[PBE] Cd3Zn5S5Se3 (Cm), -0.8% uniaxial strain along [010]: mh* (harmonic average over directions) = 0.363 m₀, total energy per atom referenced to zero strain = 0.365 meV atom⁻¹, uniaxial stress (+ tensile, − compressive) = -0.523 GPa
[PET-OMAD-S+D3(BJ) (machine-learned potential)] Mg5Se2Te3 (I-4m2) (remark: without LO-TO splitting): top zone-centre optical mode = 304 cm-1
[optB88-vdW] Cd₂MgS₅Zn₂ (No. 160) (remark: doubtful: it includes the strain energy of another functional's geometry): formation energy = -0.99 eV per atom
[PBE] ideal beta-cristobalite O₂Si, +2.4% axial strain along [111] at fixed cross-section: total energy per atom referenced to zero strain = 7.221 meV atom⁻¹, uniaxial stress (+ tensile, − compressive) = 5.902 GPa
[PBEsol] wurtzite MgTe (P63mc), +3% uniaxial strain along [1-100], other dimensions held (remark: without LO-TO splitting): top zone-centre optical mode = 251 cm-1
[GLLB-SC] BaO₆SrTi₂ (No. 225): CBM effective mass = 0.76 m₀
[rigid-ion Morse (force field)] Cu₂O (No. 224), -1.5% uniaxial deformation along [111]: V/N = 12.9 A^3/atom [measured: unstrained Cu2O (Pn-3m): volume 12.96 Å³/atom (diffraction)]
[r2SCAN] HfZrTi2O8 (Cmm2), +1% uniaxial strain along [100], other dimensions held: average distance from each atom to its closest neighbor = 1.979 Å, minimum first-shell coordination distance d_min of Zr = 2.081 Å, longest center-to-vertex distance in the Zr coordination polyhedron = 2.107 Å
[r2SCAN] ε-FeSi, +2.4% uniaxial deformation along [001]: lowest optical phonon frequency at Γ (imaginary shown as negative) = 222.9 cm-1
[PBEsol] hcp Ru (P63/mmc), +2.25% biaxial strain in the (0001) plane: V/N = 13.7 A^3/atom [measured: unstrained Ru (P63/mmc): volume 13.57 Å³/atom (diffraction)]
[PBEsol] Ni₂Th (No. 227): Poisson's ratio (Hill) = 0.354, longitudinal wave velocity of the polycrystalline aggregate = 4.145 km s⁻¹, polycrystalline transverse sound velocity = 1.969 km s⁻¹, θD from the mean sound velocity = 263.7 K
[LDA] L12 LaPb3 (Pm-3m), -2% biaxial strain in the (001) plane: V/N = 27.9 A^3/atom [measured: unstrained LaPb3 (Pm-3m): volume 29.52 Å³/atom (diffraction)]
[PET-OMAD-S (machine-learned potential)] MgO₂Zn (No. 166), -1% uniaxial deformation along [11̄00]: V/N = 9.5 A^3/atom
[r2SCAN] HfNb2Mo3N6 (P3m1), -3% uniaxial strain along [1-100]: V/N = 10.4 A^3/atom
[MACE-MPA-0 (machine-learned potential)] AgBO₂ (No. 122): elastic constant C44 = 83.67 GPa, Poisson's ratio (Hill) = 0.314, longitudinal wave velocity of the polycrystalline aggregate = 6.510 km s⁻¹, polycrystalline transverse sound velocity = 3.391 km s⁻¹, θD from the mean sound velocity = 532.7 K
[PET-OMat-S (machine-learned potential)] wurtzite AlN, +0.8% uniaxial deformation along [0001]: V/N = 10.7 A^3/atom [measured: unstrained AlN (P63mc): volume 10.43 Å³/atom (diffraction)]
[PBEsol] Na3WN3 (Cc), +1% biaxial strain in the (010) plane: CBM effective mass = 0.76 m₀
[PBE] AlAsGaN (No. 6): D(E) averaged from about 0.4 eV below to about 0.4 eV above EF = 0.053 states/eV per atom
[PBE+D3(BJ)] InNPSb (No. 156), (0001) biaxial strain, ε = -1%: V/N = 22.2 A^3/atom
[LDA] AsIMg₂ (No. 156): CBM effective mass = 0.13 m₀
[LDA] Al₃Ga₃In₂N₈ (No. 6), (100) biaxial strain, ε = +0.5%: mh* (harmonic average over directions) = 0.548 m₀
[PBE] CdRuP2 (R3m): V/N = 21.2 A^3/atom
[PET-OMat-S (machine-learned potential)] YBaCuCrO5 (P4mm) (remark: without LO-TO splitting): top zone-centre optical mode = 583 cm-1
[r2SCAN] C₈Hf₆NbTa (No. 12), (001) biaxial strain, ε = -4.5% (remark: doubtful): total energy per atom referenced to zero strain = 101.9 meV atom⁻¹